First-principles data

Calculations on hexagonal ZnMg3O4 (No. 187) (under uniaxial strain of +2% in the [11-20] direction) with DFT-PBEsol (remark: without LO-TO splitting) yield a highest optical phonon frequency at Γ of 576 cm^-1.

With DFT-PBEsol, we obtain for rhombohedral Zr4CN3 (No. 166) a calculated bandgap of 0.00 eV.

Calculations on monoclinic CuScCaTe3 (No. 11) with PET-OMat-S (machine-learned potential) yield an atomic volume of 27.6 Å³/atom.

With DFT (LDA), we obtain for cubic manganese (Mn) (No. 225) an atomic volume of 10.1 Å³/atom. In experiments on Mn (I-43m), the volume is 12.20 Å³/atom (diffraction).

Calculations on monoclinic zinc molybdate (ZnMoO4) (No. 14) ((001) biaxial strain, ε = -0.5%) with PET-OMAD-S (machine-learned potential) (remark: doubtful: the cell may not be fully relaxed) yield an atomic volume of 26.0 Å³/atom. In experiments on unstrained ZnMoO4 (P-1), the volume is 14.27 Å³/atom (diffraction).

With DFT-PBEsol, we obtain for monoclinic Bi4Al3In (No. 8) (remark: without LO-TO splitting) a highest optical phonon frequency at Γ of 285 cm^-1.

Calculations on BaFeRhP2 (I-4m2) (+0.5% uniaxial strain along [001]) with DFT-PBEsol yield a lowest ω_opt(Γ) (< 0 if imaginary) of 88.76 cm^-1.

With DFT-HSE06, we obtain for tetragonal silver zinc tin sulfide (Ag2ZnSnS4) (No. 82) an atomic volume of 23.3 Å³/atom.

Calculations on tetragonal In5GaCa (No. 123) with rSCAN yield a DOS within ~0.2 eV of E_F of 0.374 states/eV per atom.

Calculations on orthorhombic Ga3InAs4 (No. 25) with HSEsol+SOC yield a calculated bandgap of 0.72 eV. As measured, In0.25Ga0.75As (alloy, F-43m) has a band gap of 1.18 eV (film, strained on GaAs, optical measurement).

Calculations on tetragonal AgCaAsO4 (No. 82) with MACE-MPA-0 (machine-learned potential) yield a c44 of 9.45 GPa, a VRH Poisson's ratio of 0.404, a longitudinal sound speed in the polycrystalline material of 4.017 km/s, a S-wave velocity of the polycrystalline material of 1.610 km/s and a θ_D from the mean sound velocity of 203.4 K.

With DFT-PBEsol, we obtain for monoclinic AlCrMnB2 (No. 12) an atomic volume of 9.0 Å³/atom.

With DD-r²SCANH+SOC, we obtain for monoclinic Ga2Li2Se3Te (No. 5) a calculated bandgap of 3.32 eV.

With HSE12, we obtain for tetragonal Ga2InP2As (No. 119) a calculated lowest direct band-gap energy E_dir of 1.886 eV.

With vdW-DF, we obtain for hexagonal Au2YMg (No. 194) a calculated bandgap of 0.00 eV.

With rSCAN, we obtain for MgMoN2 (P63/mmc) an atomic volume of 9.6 Å³/atom. Experiment gives MgMoN2 (P63/mmc) a volume of 9.68 Å³/atom (298 K, diffraction).

Calculations on V2CSn (R-3m) with DFT-HSE06 yield a calculated bandgap of 0.00 eV.

With DFT-PBEsol, we obtain for triclinic GaPOS3 (No. 1) (under uniaxial strain of +1.2% in the [001] direction) (remark: without LO-TO splitting) a highest optical phonon frequency at Γ of 950 cm^-1.

With DFT-HSE06, we obtain for orthorhombic NiRbH (No. 63) (remark: doubtful: the cells may be in different spin or electronic states, so their differences needn't come from the stated change) a calculated bandgap of 0.00 eV.

With DFT-HSE06, we obtain for tetragonal AuCoBa2N (No. 123) a lowest ω_opt(Γ) (< 0 if imaginary) of 41.22 cm^-1.

Calculations on rhombohedral NaKSe6At2 (No. 146) with DFT-r2SCAN yield a conduction-band effective mass of 0.45 m₀.

With revPBE0, we obtain for rhombohedral SrB2PtO6 (No. 148) (pressurized to 8 GPa) a calculated lowest direct band-gap energy E_dir of 5.140 eV.

Calculations on trigonal ScRbGeBr6 (No. 149) with PET-OMat-S (machine-learned potential) yield a formation energy per atom of -1.53 eV per atom.

Calculations on Ba2H2O2ClBr (P3m1) with SevenNet-0 (machine-learned potential) yield a G_VRH of 9.73 GPa, a Young's modulus E in the Hill approximation of 25.68 GPa, a c11 of 38.01 GPa, a c12 of 15.94 GPa, a c13 of 15.74 GPa and a c33 of 43.27 GPa.

Calculations on AuAg2Zn (P4/mmm) with DFT-PBEsol yield a lowest ω_opt(Γ) (< 0 if imaginary) of 88.50 cm^-1, a 300 K lattice-scattering resistivity in the basal plane of 5.449 μΩ-cm, a c-axis electron-phonon resistivity at 300 K of 5.666 μΩ-cm, a λ_ep of 0.300 and an electron mean free path λ (300 K) of 16.93 nm.

With PET-OMat-S (machine-learned potential), we obtain for rhombohedral Zn4MgSSe4 (No. 160) a lowest ω_opt(Γ) (< 0 if imaginary) of 34.91 cm^-1.

Calculations on monoclinic TaLuSe4 (No. 13) (under uniaxial strain of -3% in the [010] direction) with DFT-HSE06 yield a lattice parameter along the a axis of 6.534 angstrom, a length of lattice vector b of 6.734 angstrom, a cell parameter along the c axis of 6.811 angstrom, a volumetric mass density of 7.674 g/cc, an average nearest-neighbour interatomic distance of 2.564 angstrom and a shortest bond length from Lu to its first coordination sphere of 2.858 angstrom.

Calculations on tetragonal NiRh (No. 123) with DFT-HSE06 yield a DOS within ~0.2 eV of E_F of 0.676 states/eV per atom and a Fermi-surface average of v_F of 6.691 10⁵ m/s.

With SevenNet-l3i5 (machine-learned potential), we obtain for rhombohedral Pb3PtSeTe3 (No. 160) (remark: doubtful: it relaxed to a cell whose proportions differ from the given one's by over 8%) a bulk modulus K of 48 GPa.

Calculations on hexagonal ZnLi3 (No. 194) with DFT-r2SCAN yield a calculated bandgap of 0.00 eV.

Calculations on vanadium aluminum carbide MAX phase (No. 194) (under uniaxial strain of -3% in the [11-20] direction) with DFT-HSE06 (remark: without LO-TO splitting) yield a highest optical phonon frequency at Γ of 747 cm^-1.

Calculations on orthorhombic Al4CuPdY2 (No. 38) with N12 yield a formation energy per atom of -0.66 eV per atom.